Calculated properties

Task: estimate the SevenNet-0 (machine-learned potential) result for monoclinic Sr5SnSe6 in No. 12.
Answer: cell volume per atom 30.9 Å³ per atom

Task: estimate the PET-MAD-S 1.6 (machine-learned potential) result for tetragonal MoRh6Sn in No. 123.
Answer: cell volume per atom 14.5 Å³ per atom

Task: estimate the MACE-MPA-0 (machine-learned potential) result for tetragonal V2Sn in No. 139.
Answer: cell volume per atom 16.0 Å³ per atom

Task: estimate the r2SCAN+rVV10 result for Lu2Si2O7 in P21/c.
Answer: cell volume per atom 12.3 Å³ per atom
Experiment gives Lu2Si2O7 (C2/m) a volume of 12.51 Å³/atom (293 K, diffraction).

Task: estimate the rVV10 result for triclinic ordered Sn1.5Ge1.5Cl8 in No. 1.
Answer: cell volume per atom 26.0 Å³ per atom

Task: estimate the DFT-PBEsol result for Cu2InSi in P21/m.
Answer: cell volume per atom 15.3 Å³ per atom

Q: What does DFT-r2SCAN give for In2AlGa5Sb2As6 in Fmm2?
A: The cell volume per atom is 25.7 Å³ per atom.

Task: estimate the PET-OMat-S (machine-learned potential) result for monoclinic Al3InGa2Te6 in No. 8.
Answer: cell volume per atom 26.8 Å³ per atom

Q: What does DFT-r2SCAN give for orthorhombic VW3Ir4 in No. 44?
A: The cell volume per atom is 14.7 Å³ per atom.

Q: What does DFT-r2SCAN give for tetragonal Zr2Rh2Au in No. 127?
A: The cell volume per atom is 17.9 Å³ per atom.

Task: estimate the HSE06+D3 result for monoclinic Bi6SeS5Te3 in No. 8.
Answer: cell volume per atom 29.1 Å³ per atom

Q: What does DFT-PBEsol give for monoclinic Au3Zn5Cu3 in No. 8?
A: The cell volume per atom is 13.9 Å³ per atom.

Task: estimate the DFT (LDA) result for triclinic HgZnCdSSe2 in No. 1.
Answer: cell volume per atom 24.5 Å³ per atom

Task: estimate the DFT-r2SCAN result for tetragonal CuIn3P2S2 in No. 115.
Answer: cell volume per atom 23.4 Å³ per atom

Q: What does DFT-PBEsol give for orthorhombic Ta3CuAu2Zn6 in No. 65?
A: The cell volume per atom is 15.0 Å³ per atom.

Task: estimate the DFT-PBEsol result for Al3Ga2P5 in Imm2.
Answer: cell volume per atom 20.3 Å³ per atom